First-principles data

formula  space group  case  experimental value  functional  remark  result
cubic Co3V  Pm-3m  -  Co3V (P6/mmm): volume = 11.21 Å³/atom (diffraction)  MACE-MPA-0 (machine-learned potential)  -  V/N 11.0 Å³/atom
monoclinic SnGe4Si7  Cm  -  -  GFN1-xTB (tight binding)  -  V/N 23.5 Å³/atom
tetragonal AlCo2Nb  P4/mmm  -  -  PET-OMat-S (machine-learned potential)  without LO-TO splitting  highest Γ-point phonon frequency 335 1/cm
Fe3Co2PtNi6  Pm  -  -  EAM (force field)  -  V/N 11.2 Å³/atom
trigonal Ca2SbI  P3m1  -  -  DFT-PBEsol  -  V/N 37.7 Å³/atom
orthorhombic NiSr2TeO6  Immm  ↑↑↓ spin order  -  DFT-PBEsol  -  net magnetization 0.07 μ_B/atom
triclinic C26H8Cl2F14N2O4  P-1  -  -  evGW0@r2SCAN  -  calculated minimum vertical band gap 3.981 eV
Fe5B2  Cmmm  -  -  mBEEF  doubtful: it includes the strain energy of another functional's geometry  formation energy from the elements -0.19 eV atom⁻¹
tetragonal Bi5SiS4  I4/m  -  -  HISS  -  calculated band gap 0.00 eV
AgGaSO  C2  -  -  DFT (LDA)  doubtful: a label or description may not fit the structure that was computed  V/N 16.4 Å³/atom
orthorhombic AlIn4PAs4  Imm2  -  -  DFT-PBEsol  -  V/N 26.5 Å³/atom
AgFe2SbTe4  Ama2  -  -  DFT-HSE06  not the ground state  net magnetization 1.00 μ_B/atom
tetragonal Al5Cu3NiCo  P4mm  -  -  DFT-r2SCAN  -  c13 128.0 GPa; c33 188.2 GPa; c44 121.9 GPa; maximum local spin moment 0.846 Bohr magnetons; isotropic Poisson ratio (VRH) 0.284; longitudinal sound speed in the polycrystalline material 6.532 km/s
monoclinic H4MnO2Cl2  C2/m  [001] axis strained uniaxially by -1.5%  -  DFT-PBEsol  not the ground state  net magnetization 0.56 μ_B/atom
orthorhombic Ca3SiO  Imma  -  Ca3SiO (Pnma): volume = 20.98 Å³/atom (diffraction)  MACE-MPA-0+D3(BJ) (machine-learned potential)  -  V/N 20.7 Å³/atom
NaScAs2O7  C2  +1% biaxial strain in the (001) plane  -  DFT-PBEsol  -  V/N 13.3 Å³/atom